{"compound": "BaBiN", "space_group": "Pmmn", "method": "r2SCAN+rVV10", "highest Γ-point phonon frequency without LO–TO splitting [cm⁻¹]": 399}
{"compound": "Tl4SrV2O8", "space_group": "I41/a", "method": "r2SCAN+rVV10", "enthalpy of formation [eV atom⁻¹]": -2.07}
{"compound": "cubic perovskite CsCaF₃", "space_group": "Pm3̄m, #221", "method": "r²SCAN", "enthalpy of formation [eV atom⁻¹]": -3.74}
{"compound": "trigonal Ca1 N3 Nb1 Zr1", "space_group": "P3m1, #156", "method": "r²SCAN", "calculated E_gap [eV]": 0.00}
{"compound": "LiCrF4", "space_group": "Cmmm", "method": "r2SCAN+U", "remark": "the magnetic order is undecided", "max. atomic moment [μ_B]": 2.38, "μ_0M [T]": 0.55, "energy advantage of parallel spin alignment over the best alternative arrangement [meV per magnetic atom]": 0.0}
{"compound": "GeBr2", "space_group": "Pnnm", "method": "optB86b-vdW", "enthalpy of formation [eV atom⁻¹]": -0.54}
{"compound": "tetragonal Ba1 Cl3 Li1", "space_group": "P4/mbm, #127", "method": "LDA", "TDDFT reflectance at 58.4 nm [%]": 16.7, "TDDFT reflectance at 30.4 nm [%]": 0.50, "attenuation length at a wavelength of 58.4 nm from time-dependent DFT [nm]": 7.1, "attenuation length at a wavelength of 30.4 nm from time-dependent DFT [nm]": 117.4, "ratio of the absorption depth at 30.4 nm to that at 58.4 nm": 16.4}
{"compound": "cubic double perovskite Ba₂MgWO₆", "method": "r²SCAN", "bulk modulus [GPa]": 136, "measured": "bulk modulus 137 GPa (powder, high-pressure equation of state)"}
{"compound": "tetragonal zircon BiVO₄", "space_group": "I4₁/amd, #141", "system": "share: 15", "method": "HSE06 with 15% exact exchange", "band gap calculated using HSE06 with 15% Hartree–Fock exchange [eV]": 3.27}
{"compound": "cubic Cs3 O4 V1", "space_group": "I4̄3m, #217", "method": "r2SCAN+rVV10", "highest Γ-point phonon frequency without LO–TO splitting [cm⁻¹]": 808, "wavenumber of the most intense Raman band in the 120–400 cm⁻¹ region [cm⁻¹]": 334, "scattering efficiency S of the strongest band at Raman shifts from 120 to 400 cm⁻¹ [10⁻⁹ per cm and steradian]": 142.2, "total Raman scattering efficiency in the 120–400 cm⁻¹ range (excluding LO modes) [10⁻⁹ per cm and steradian]": 147.9, "area of the dominant Raman band in the 120–400 cm⁻¹ window normalised to the whole-spectrum area [%]": 66}
{"compound": "Li2GaAlSi2", "space_group": "P-4m2", "method": "HSE06", "high-frequency dielectric constant": 14.79, "lowest zone-center optical phonon frequency [cm⁻¹]": 144, "maximum zone-center phonon frequency with LO-TO splitting [cm⁻¹]": 419}
{"compound": "LiYI4", "space_group": "P2/m", "method": "r2SCAN+rVV10, averaged at 300 K", "mean hole effective mass m_h* [m₀]": 1.34}
{"compound": "KP2N3F2", "space_group": "P321", "system": "gap: G0W0", "method": "the Bethe-Salpeter equation (on r2SCAN's bands)", "BSE-calculated electron–hole binding energy of the lowest-lying spin-singlet exciton [eV]": 1.044, "energy of the first bright exciton relative to the lowest singlet exciton [meV]": 0.000, "energy of the first non-dark singlet exciton relative to the lowest singlet [meV]": 0.000, "total oscillator strength of the lowest bright exciton [per nm³]": 7.24, "oscillator strength of the first bright exciton along its strongest polarization direction [per nm³]": 10.9, "ΔE_ST [meV]": 236.5}
{"compound": "BiSI", "space_group": "P4/nmm", "method": "rev-vdW-DF2", "net magnetization [μB per atom]": 0.00}
{"compound": "rhombohedral Bi2 O8 Pb1 Si2", "space_group": "R3̄m, #166", "method": "r2SCAN, of the electrons alone, at long wavelengths", "optical birefringence": 0.036, "refr. index": 2.350}
{"compound": "CsHICl", "space_group": "P4/mbm", "method": "an optimally tuned hybrid (PBE-based)", "short-range HFX fraction α_SR (tuned) [%]": 47.8, "second central moment of the Wannier function used in the tuning procedure [Å²]": 6.08}
{"compound": "Cu4TiSe4", "space_group": "P-43m", "method": "DD-r2SCANH with spin-orbit coupling", "DD-r²SCANH E_g(min. direct) − E_g(fundamental) [eV]": 0.11}
{"compound": "rhombohedral Ag3 Cl3 Cs4", "space_group": "R3̄m, #166", "system": "wavelength: 633, thickness: 10", "method": "r²SCAN", "smallest principal plasma frequency ħω_p [eV]": 0.01, "optical transmission window width above the lowest-energy plasmon [eV]": 1.62, "power reflection coefficient at 633 nm [%]": 56, "plasmonic figure of merit −ε′/ε″ at 633 nm": 0.12, "CIELAB L*": 63, "CIELAB red–green component": 15}
{"compound": "tetragonal Al1 Si2 Tc2", "space_group": "I4/mmm, #139", "method": "GGA-PBE", "enthalpy of formation [eV atom⁻¹]": -0.58}
{"compound": "hexagonal Mo3 Ra1 Te3", "space_group": "P6₃/m, #176", "method": "r2SCAN+rVV10, from the Fermi surface", "average Drude plasma frequency [eV]": 2.29}
{"compound": "cubic Cu1 Mg2 Pt1", "space_group": "Fm3̄m, #225", "method": "anisotropic Eliashberg theory in r2SCAN", "anisotropic Migdal–Eliashberg critical temperature T_c calculated with r²SCAN [K]": 0.0}
{"compound": "triclinic Br4 Nb1 O2 Ta1", "space_group": "P1, #1", "method": "HSE06", "calculated E_g^dir [eV]": 1.94}
{"compound": "monoclinic As1 Fe1 Se1", "space_group": "P2₁/c, #14", "method": "r²SCAN", "remark": "without LO-TO splitting", "highest Γ-point phonon frequency [cm⁻¹]": 346}
{"compound": "orthorhombic Ba1 O4 Tb2", "space_group": "Pnma, #62", "method": "r2SCAN, at 300 K with vibrations", "V(300 K) from r2SCAN with phonon contributions [A^3/atom]": 15.95}
{"compound": "monoclinic Br1 Cl1 Cs1 F1", "space_group": "Cm, #8", "method": "DD-r2SCANH with spin-orbit coupling", "calculated E_gap [eV]": 5.95}
{"compound": "rhombohedral Au1 Sb6 Sn3", "space_group": "R3̄m, #166", "method": "r²SCAN", "mean absorption cross section per unit volume of a small sphere in water at wavelengths from 700 to 1350 nm [μm² per μm³]": 1.3, "mean absorption cross section per unit volume of a small sphere in water at wavelengths from 400 to 700 nm [μm² per μm³]": 4.9}
{"compound": "TiNbRe2", "space_group": "Fm-3m", "method": "r²SCAN", "crystal density [g/cc]": 13.65, "cohesive energy E_c [eV atom⁻¹]": 6.99, "electronic density of states at the Fermi level N(E_F) [per eV per atom]": 0.49}
{"compound": "monoclinic Ga1 Li1 Mg4 P4", "space_group": "C2/m, #12", "method": "LAK", "volume per atom [A^3/atom]": 19.3}
{"compound": "tetragonal As2 B1 K1 Na2", "space_group": "I4/mmm, #139", "method": "r²SCAN", "high-frequency dielectric constant": 4.58}
{"compound": "monoclinic Cl25 K13 Na12", "space_group": "C2/m, #12", "method": "r2SCAN+rVV10", "calculated E_g^dir [eV]": 5.59}
{"compound": "B2SeS", "space_group": "P63mc", "method": "r²SCAN", "electron effective mass [m₀]": 0.47}
{"compound": "Cd3Si6P8", "space_group": "P4332", "method": "r2SCAN+rVV10", "static dielectric constant κ": 13.7}